DFT results

monoclinic Y3In4Al2 (C2/m)
functional: PET-OMat-S (machine-learned potential)
isotropic shear modulus μ (Hill approximation): 36.11 GPa
E_VRH: 90.90 GPa
Poisson's ratio from the Hill-averaged bulk and shear moduli: 0.259
polycrystalline longitudinal elastic wave velocity v_l: 4.297 km s⁻¹
aggregate shear-wave velocity V_S: 2.452 km s⁻¹
Θ_D (elastic): 281.4 K

hexagonal Ca3Ag3SbP2 (P-6)
functional: PBEsol
isotropic shear modulus μ (Hill approximation): 40.48 GPa
E_VRH: 101.8 GPa
elastic constant C11: 121.0 GPa
elastic constant C12: 42.54 GPa
elastic constant C13: 45.25 GPa
elastic constant C33: 119.9 GPa

monoclinic Ag2CdSnSTe3 (Cm), ordering with Cm symmetry, 50% of pairs unlike
functional: PBEsol
isotropic shear modulus μ (Hill approximation): 13.65 GPa
E_VRH: 37.34 GPa
highest phonon frequency at q = 0 for the cell used in the calculation: 313.6 cm-1
energy relative to the Cm ordering with 67% unlike pairs: 0.983 meV atom⁻¹
Poisson's ratio from the Hill-averaged bulk and shear moduli: 0.368
polycrystalline longitudinal elastic wave velocity v_l: 3.325 km s⁻¹

hexagonal SrGa2P2 (P63/mmc)
functional: PBEsol
isotropic shear modulus μ (Hill approximation): 46.43 GPa
E_VRH: 112.8 GPa
elastic constant C11: 129.6 GPa
elastic constant C12: 37.47 GPa
elastic constant C13: 33.92 GPa
elastic constant C33: 124.7 GPa

monoclinic CuNbO3 (C2/m)
functional: PBEsol
isotropic shear modulus μ (Hill approximation): 22.14 GPa
E_VRH: 57.31 GPa
Poisson's ratio from the Hill-averaged bulk and shear moduli: 0.294
polycrystalline longitudinal elastic wave velocity v_l: 3.927 km s⁻¹

trigonal Hf3ZrBi2As2 (P3m1)
functional: PET-OMAD-S (machine-learned potential)
isotropic shear modulus μ (Hill approximation): 54.60 GPa
E_VRH: 140.2 GPa
elastic constant C11: 150.1 GPa
elastic constant C12: 71.06 GPa
elastic constant C13: 93.29 GPa
elastic constant C33: 168.1 GPa

tetragonal Tl8Al (I4/mmm)
functional: PET-OMat-S (machine-learned potential)
isotropic shear modulus μ (Hill approximation): 5.29 GPa
E_VRH: 14.80 GPa
elastic constant C11: 28.70 GPa
elastic constant C12: 18.26 GPa
elastic constant C13: 24.27 GPa
elastic constant C33: 32.64 GPa

rhombohedral SrLa2PbO6 (R-3)
functional: MACE-MPA-0 (machine-learned potential)
isotropic shear modulus μ (Hill approximation): 42.30 GPa
E_VRH: 108.7 GPa
elastic constant C11: 174.1 GPa
elastic constant C12: 74.18 GPa
elastic constant C13: 37.87 GPa
elastic constant C33: 127.9 GPa

wurtzite InAs
functional: PBEsol
isotropic shear modulus μ (Hill approximation): 25.43 GPa
E_VRH: 66.18 GPa
elastic constant C11: 92.07 GPa
elastic constant C12: 41.81 GPa
elastic constant C13: 30.81 GPa
elastic constant C33: 108.8 GPa
experiment: InAs (F-43m): shear modulus = 30.5 GPa (isotropic average), Young's modulus = 76 GPa (polycrystal)

fcc Cu
functional: EAM (force field)
isotropic shear modulus μ (Hill approximation): 47.95 GPa
E_VRH: 128.9 GPa
elastic constant C11: 170.0 GPa
elastic constant C12: 121.8 GPa
elastic constant C44: 75.80 GPa
Poisson's ratio from the Hill-averaged bulk and shear moduli: 0.344
experiment: shear modulus = 48 GPa (polycrystal, 293 K), Young's modulus = 120 GPa (293 K, soft), C11 = 169 GPa (fcc), C12 = 119.9 GPa (fcc, single crystal, 298 K, adiabatic), C44 = 75.3 GPa (fcc), Poisson's ratio = 0.35 (298 K)

Cd4S2SeTe (P3m1)
functional: PBEsol
isotropic shear modulus μ (Hill approximation): 14.45 GPa
E_VRH: 39.68 GPa
elastic constant C11: 71.99 GPa
elastic constant C12: 44.25 GPa
elastic constant C13: 38.29 GPa
elastic constant C33: 83.38 GPa

tetragonal Zr3VCN3 (P4/mmm)
functional: MACE-MPA-0 (machine-learned potential)
remark: not the ground state
isotropic shear modulus μ (Hill approximation): 144.5 GPa
E_VRH: 361.9 GPa
elastic constant C11: 476.5 GPa
elastic constant C12: 113.0 GPa
elastic constant C13: 126.8 GPa
elastic constant C33: 504.9 GPa

rhombohedral RbAuF6 (R-3m)
functional: PBEsol
isotropic shear modulus μ (Hill approximation): 6.56 GPa
E_VRH: 17.28 GPa
elastic constant C11: 27.51 GPa
elastic constant C12: 12.20 GPa
elastic constant C13: 6.88 GPa
elastic constant C33: 35.15 GPa

Cd2GeO4 (Pbam)
functional: PBEsol
isotropic shear modulus μ (Hill approximation): 53.78 GPa
E_VRH: 145.6 GPa
Poisson's ratio from the Hill-averaged bulk and shear moduli: 0.353
polycrystalline longitudinal elastic wave velocity v_l: 5.658 km s⁻¹
aggregate shear-wave velocity V_S: 2.694 km s⁻¹

Ba2Zn2Sn (C2/c)
functional: SevenNet-0 (machine-learned potential)
isotropic shear modulus μ (Hill approximation): 7.52 GPa
E_VRH: 20.66 GPa
Poisson's ratio from the Hill-averaged bulk and shear moduli: 0.374
polycrystalline longitudinal elastic wave velocity v_l: 2.607 km s⁻¹
aggregate shear-wave velocity V_S: 1.170 km s⁻¹
Θ_D (elastic): 124.2 K

SOI2 (P21/m)
functional: rev-vdW-DF2
isotropic shear modulus μ (Hill approximation): 8.36 GPa
E_VRH: 19.94 GPa
Poisson's ratio from the Hill-averaged bulk and shear moduli: 0.192

orthorhombic IrNiCuAl (Pmmm)
functional: PET-OMat-S (machine-learned potential)
isotropic shear modulus μ (Hill approximation): 52.63 GPa
E_VRH: 144.8 GPa
Poisson's ratio from the Hill-averaged bulk and shear moduli: 0.376
polycrystalline longitudinal elastic wave velocity v_l: 4.854 km s⁻¹
aggregate shear-wave velocity V_S: 2.167 km s⁻¹
Θ_D (elastic): 312.4 K

cubic Cr4N (Pm-3m)
functional: SevenNet-0 (machine-learned potential)
isotropic shear modulus μ (Hill approximation): 72.39 GPa
E_VRH: 203.2 GPa
elastic constant C11: 500.9 GPa
elastic constant C12: 275.4 GPa
elastic constant C44: 53.41 GPa
Poisson's ratio from the Hill-averaged bulk and shear moduli: 0.403

cubic BaSrHgGe (F-43m), using the BaSrHgSn cell parameters
functional: PET-OMAD-S (machine-learned potential)
isotropic shear modulus μ (Hill approximation): 15.35 GPa
E_VRH: 37.54 GPa
elastic constant C11: 50.52 GPa
elastic constant C12: 8.58 GPa
elastic constant C44: 12.43 GPa
Poisson's ratio from the Hill-averaged bulk and shear moduli: 0.223

cubic Rb2MgZnF6 (Fm-3m), using the Rb2MgCdF6 cell parameters
functional: PBEsol
isotropic shear modulus μ (Hill approximation): 27.58 GPa
E_VRH: 68.53 GPa
elastic constant C11: 69.11 GPa
elastic constant C12: 32.02 GPa
elastic constant C44: 35.98 GPa

SiGeS4 (P-3m1)
functional: rVV10
isotropic shear modulus μ (Hill approximation): 26.32 GPa
E_VRH: 65.62 GPa
elastic constant C11: 161.4 GPa
elastic constant C12: 43.07 GPa
elastic constant C13: 11.86 GPa

hexagonal YTi3N4 (P63/mmc)
functional: GFN1-xTB (tight binding)
isotropic shear modulus μ (Hill approximation): 92.92 GPa
E_VRH: 233.9 GPa
elastic constant C11: 333.5 GPa
elastic constant C12: 141.8 GPa
elastic constant C13: 76.72 GPa
elastic constant C33: 235.8 GPa

tetragonal La2CoGa8 (P4/mmm)
functional: MACE-MPA-0 (machine-learned potential)
isotropic shear modulus μ (Hill approximation): 45.28 GPa
E_VRH: 110.3 GPa
elastic constant C11: 129.4 GPa
elastic constant C12: 30.92 GPa
elastic constant C13: 37.31 GPa
elastic constant C33: 116.7 GPa

monoclinic CdSbS2Cl (C2/m)
functional: MACE-MPA-0 (machine-learned potential)
isotropic shear modulus μ (Hill approximation): 14.59 GPa
E_VRH: 36.46 GPa
Poisson's ratio from the Hill-averaged bulk and shear moduli: 0.249
polycrystalline longitudinal elastic wave velocity v_l: 3.164 km s⁻¹
aggregate shear-wave velocity V_S: 1.828 km s⁻¹
Θ_D (elastic): 205.6 K